DFT results

[PBEsol] Lu2PtAl3 in R-3m: V/N = 18.1 A^3/atom
[PBEsol] Zr₄CN₃ in R-3m, +4.5% shear strain between [0001] and [1-100]: softest optical mode frequency at q = 0 (negative if unstable) = 116.0 cm-1
[PBE0] In₂GaP₃ in P3m1: calculated electronic band gap = 2.04 eV
[r2SCAN] HfWTi₂Si₄ in Pmm2: V/N = 15.6 A^3/atom
[PBEsol] KLiBe₂P₂ in P-3m1: isotropic shear modulus μ (Hill approximation) = 39.48 GPa, E_VRH = 93.78 GPa, elastic modulus C11 = 173.8 GPa, elastic modulus C12 = 35.13 GPa, elastic modulus C13 = 20.55 GPa
[LDA] Zn₅Se₄Te in C2/m: E_form = -0.37 eV atom⁻¹
[MGGAC] Rb₂InSbTe₄ in P2/m: electron effective mass m* = 0.37 m_0
[LDA] Sc3GeO in Pm-3m (remark: without LO-TO splitting): highest-frequency Γ mode without LO–TO splitting = 562 cm-1
[HSE06] VPd2Zn in Cmmm: near-Fermi-level density of states (DOS, window half-width ≈ 0.4 eV) = 0.439 states/eV per atom
[LDA (VWN)] Ni₃PtAl₄ in Pmmm: near-Fermi-level density of states (DOS, window half-width ≈ 0.2 eV) = 0.352 states/eV per atom
[PET-OMat-S (machine-learned potential)] HgZnTe2 in P-4m2: lattice thermal conductivity at 300 K, averaged over x, y and z = 1.688 W m⁻¹ K⁻¹, basal-plane (⊥ c) lattice thermal conductivity at T = 300 K = 1.931 W m⁻¹ K⁻¹, phonon thermal conductivity along the c-axis at 300 K = 1.204 W m⁻¹ K⁻¹, average κL at 300 K (isotopically pure) = 1.702 W m⁻¹ K⁻¹
[HSE06] TaTiW₃ in I4mm: calculated electronic band gap = 0.00 eV
[r2SCAN+D3(BJ)] montroydite (mercury oxide) in Pnma, +1% biaxial strain in the (001) plane: V/N = 16.4 A^3/atom [measured: unstrained HgO (Pnma): volume 16.07 Å³/atom (diffraction)]
[HSE06] Tl₂AlH₅ in P4/mmm: elastic modulus C13 = 17.65 GPa, elastic modulus C33 = 59.66 GPa, elastic modulus C44 = 10.36 GPa, νH = 0.287, aggregate compressional wave velocity VP = 2.623 km/s, transverse elastic wave velocity in the polycrystal = 1.432 km/s
[PBEsol] InAlBP₃ in Cm (remark: doubtful): mean clamped-ion dielectric constant = 10.87, static refractive index n(0) averaged over directions = 3.296
[r2SCAN+D3(BJ)-ATM] In3Ga2P4Sb in R3m: V/N = 24.9 A^3/atom
[optB88-vdW] Ag₂ZnGa in I-4m2: near-Fermi-level density of states (DOS, window half-width ≈ 0.2 eV) = 0.329 states/eV per atom, mean Fermi velocity ⟨vF⟩ = 8.998 10⁵ m/s
[PBEsol] Th2NAsO in P3m1, +1% biaxial strain in the (0001) plane: V/N = 19.6 A^3/atom
[HSE06] Ni₄InSb in C2/m: V/N = 13.6 A^3/atom
[PBEsol] LaNb₂Ru₃ in P4/mmm: bulk modulus B0 = 168 GPa
[r2SCAN+rVV10] IrPdMg₂ in Fm-3m: E_form = -0.53 eV atom⁻¹
[HSE06] CoNi₂Ag in R-3m (remark: doubtful: the cells may be in different spin or electronic states, so their differences needn't come from the stated change): net magnetic moment μ = 0.96 Bohr magnetons per atom
[r2SCAN] Sr4Au4As3P in Imm2, -0.5% biaxial strain in the (001) plane (remark: without LO-TO splitting): highest-frequency Γ mode without LO–TO splitting = 306 cm-1
[r2SCAN] Ni3Ga2Ge in P-3m1: E_form = -0.24 eV atom⁻¹